DFT results

bismuth(III) telluride (No. 166), atomically thin sheet, 2-layer stack | LDA | calculated E_gap 0.48 eV [measured: Bi2Te3 (rhombohedral tetradymite, R-3m): band gap 0.14 eV (film, 10 layers, 300 K, ARPES)]
TiVO4 (Cmmm), (010) surface, 13.0 Å film | PBEsol | work function 5.35 eV